r2SCAN predicts that Co$_{2}$Fe$_{3}$ (space group C2/m, No. 12) (biaxially strained by +2.4% in the (001) plane) has a N(E) within ~0.2 eV of E$_{F}$ of 0.441 states/eV per atom, a spin polarization around the Fermi energy of -39.57 %, a largest single-site spin moment (m$_{max}$) of 2.896 μ_B, an elastic strain energy of 16.53 meV per atom and an average in-plane normal stress (+ tensile, − compressive) of 9.204 GPa. HSE06 gives Zr$_{2}$Pt (space group Immm, No. 71) an atomic volume of 19.8 Å3/atom. rigid-ion Morse (force field) predicts that ZrGeO$_{4}$ (space group I4$_{1}$/amd, No. 141) (biaxially strained by -1% in the (001) plane) has an atomic volume of 11.7 Å3/atom. Experimentally, unstrained ZrGeO4 (I41/a) has a volume of 10.41 Å³/atom (diffraction). PBEsol gives AgIn$_{2}$Sn (space group Cm, No. 8) an a-axis length of 5.727 Å, a lattice parameter b of 3.256 Å, a cell parameter along the c axis of 10.09 Å, a mass density of 8.143 g/cm3, a mean NN distance of 3.010 Å and a ∠(a, c) of the conventional cell of 98.57 degrees. vdW-DF3-opt2 predicts that CsRbMgSe$_{2}$ (space group I$\bar{4}$m2, No. 119) has a computed direct gap E$_{g}$,dir of 1.273 eV. WC gives La$_{2}$Rh$_{4}$NiPdB$_{2}$ (space group I4/mmm, No. 139) a computed VBM–CBM gap of 0.00 eV. r2SCAN gives MgTa2O6 (space group P42/mnm) (-1.6% uniaxial strain along [110]) (remark: without LO-TO splitting) an ω$_{max}$(Γ) of 904 cm^-1. rVV10 gives Ba$_{2}$Zn$_{3}$Ag (space group R$\bar{3}$m, No. 166) a N(E) within ~0.2 eV of E$_{F}$ of 0.884 states/eV per atom. SCAN gives InGa$_{2}$Al$_{3}$Sb$_{6}$ (space group Pmm2, No. 25) a computed direct gap E$_{g}$,dir of 0.491 eV. PBEsol gives Ni3Ga2Al (space group P-3m1) a N(E) within ~0.2 eV of E$_{F}$ of 0.433 states/eV per atom, an isotropically averaged Drude plasma energy of 7.121 eV, a bare in-plane plasma frequency ω$_{p}$,ab of 7.160 eV, a Drude plasma frequency for light polarized along c of 7.041 eV, a direction-averaged resistivity scaling figure of merit (ρ$_{0λ}$) of 7.293 10⁻¹⁶ Ω m² and a basal-plane resistivity scaling figure of merit (ρ$_{0λ}$) of 7.207 10⁻¹⁶ Ω m². LDA predicts that CaPt$_{3}$Cu$_{2}$ (space group P6/mmm, No. 191) has an atomic volume of 16.2 Å3/atom. PBEsol gives WAl (space group P4/nmm) an atomic volume of 15.2 Å3/atom. PBE0-1/3 predicts that HfSSe (space group P3m1) (-0.8% biaxial strain in the (0001) plane) has a computed direct gap E$_{g}$,dir of 2.976 eV. r2SCAN predicts that ordered Al$_{0.5}$Ga$_{0.5}$VO$_{4}$ (space group C2/m, No. 12) has an a-axis length of 8.128 Å, a lattice parameter b of 5.535 Å, a cell parameter along the c axis of 5.925 Å, a mass density of 4.069 g/cm3, a mean NN distance of 1.741 Å and a ∠(a, c) of the conventional cell of 90.08 degrees. PBEsol+D3(BJ) predicts that BaCaBiSbO$_{6}$ (space group R3, No. 146) has an average electron effective mass of 0.49 mₑ. PBEsol gives Ga$_{2}$AlP$_{2}$As (space group P3m1, No. 156) ((0001)-plane biaxial strain: +3.6%, cell clamped out of plane) an elastic strain energy of 29.92 meV per atom and an average in-plane normal stress (+ tensile, − compressive) of 6.041 GPa.